Computed values

When Ca2Zn2SiAl [P-6m2] is calculated with DFT-PBEsol, the formation energy is -0.33 eV/atom.

We ran DFT-HSE06 on ZnCd3S2Te2 [P3m1] (P = 1.5 GPa) and found that its change in volume is -2.810 %.

When MgLi2SiSe3S [P1] (fixed Li2MgGeSe3S cell) is calculated with DFT-r2SCAN (remark: without LO-TO splitting), the highest zone-center phonon is 478 cm-1.

We ran SOGGA on GeO2 [Ama2] and found that its volume is 16.2 Å³/atom. In the lab, GeO2 (P42/mnm) shows a volume of 9.26 Å³/atom (diffraction).

We ran PET-OMAD-S (machine-learned potential) on Ba3STe2 [P-3m1] and found that its formation energy is -1.85 eV/atom.

We ran DFT-PBEsol on monoclinic ZrO2 (uniaxially strained by -2.4% along [010]) and found that its calculated band gap is 3.73 eV. As measured, unstrained ZrO2 (P21/c) has a band gap of 5.5 eV.

When Ir2LaB2N [I4/mmm] is calculated with HSE03, the volume is 12.7 Å³/atom.

We ran PET-OMat-S+D3(BJ) (machine-learned potential) on Zn2CdMgSe4 [P3m1] (remark: without LO-TO splitting) and found that its highest zone-center phonon is 314 cm-1.

We ran PET-OMat-S (machine-learned potential) on Bi2Mg2NaRb [P4mm] and found that its bulk modulus is 15 GPa.

We ran r²SCAN+D3(BJ) on CAl4Cl6O [R3m] and found that its volume is 26.2 Å³/atom.

When VLaO4 [I4_1/a] (I41/a starting geometry) is calculated with HSE03 (remark: doubtful: it includes the strain energy of another functional's geometry), the energy relative to the I41/amd structure is 40.62 meV/atom.

We ran DFT-PBEsol on TiVGaAl [Pmmm] (remark: without LO-TO splitting) and found that its highest zone-center phonon is 343 cm-1.

When AgScO [P4/nmm] is calculated with DFT-r2SCAN, the calculated band gap is 0.00 eV.

When BiPbCu [F-43m] (P = 3 GPa) is calculated with HISS (remark: without LO-TO splitting), the highest zone-center phonon is 112 cm-1.

We ran DFT-r2SCAN on GeSb2Se4 [R-3m] (P = 1 GPa) and found that its calculated band gap is 0.18 eV.

We ran DFT-HSE06 on CrVTa10 [C2/m] and found that its volume is 17.2 Å³/atom.

We ran DFT-PBEsol on Zn2CuNiPt2Ti2 [P-4m2] and found that its volume is 13.7 Å³/atom.

We ran DFT-HSE06 on ScGd5TeO12 [P1] and found that its magnetic moment is 1.84 μB/atom.

We ran DFT-r2SCAN on CuIrZr [Cmcm] (P = 20 GPa) and found that its density of states within about 0.2 eV of the Fermi level is 0.524 states/eV per atom.

When L12 Sn3La [Pm-3m] is calculated with PET-OMat-S (machine-learned potential), the volume is 27.9 Å³/atom. As measured, it has a volume of 27.17 Å³/atom (diffraction).

We ran TM on Zn3Ag2Sc3 [P-62m] (remark: doubtful: it includes the strain energy of another functional's geometry) and found that its formation energy is -0.15 eV/atom.

When Mo2MgO4 [Fd-3m] is calculated with DFT-r2SCAN, the volume is 11.1 Å³/atom.

We ran DFT (LDA) on LiInTe2 [P-3m1] and found that its shear modulus (Hill average) is 15.44 GPa, its Young's modulus (Hill average) is 40.95 GPa, its elastic constant C11 is 70.83 GPa, its elastic constant C12 is 34.28 GPa, its elastic constant C13 is 24.24 GPa and its elastic constant C33 is 52.94 GPa.

When Mg3HgSe3Te [P3m1] (+1.2% biaxial strain parallel to (11-20)) is calculated with r²SCAN+D3(BJ)-ATM, the energy relative to the unstrained cell is 1.688 meV/atom and the mean in-plane stress, positive in tension is 0.808 GPa.